Computed values

TiW (space group Fd-3m, cubic) | DFT (r2SCAN) (remark: without LO-TO splitting) | highest Γ-point phonon frequency: 249 1/cm
MoCo (space group P4/mmm, tetragonal), -2% equibiaxial strain in (001) | DFT (r2SCAN) (remark: without LO-TO splitting) | highest Γ-point phonon frequency: 249 1/cm
hexagonal diamond elemental silicon (space group P63/mmc, hexagonal) | SCC-DFTB (tight binding) (remark: without LO-TO splitting) | highest Γ-point phonon frequency: 509 1/cm [observed: highest zone-centre phonon 516 cm⁻¹ (4-layer polytype, powder, Raman at room temperature)]
Mg4SSe3 (space group Pm-3m), +0.8% uniaxial strain along [110] | DFT (r2SCAN) (remark: without LO-TO splitting) | highest Γ-point phonon frequency: 241 1/cm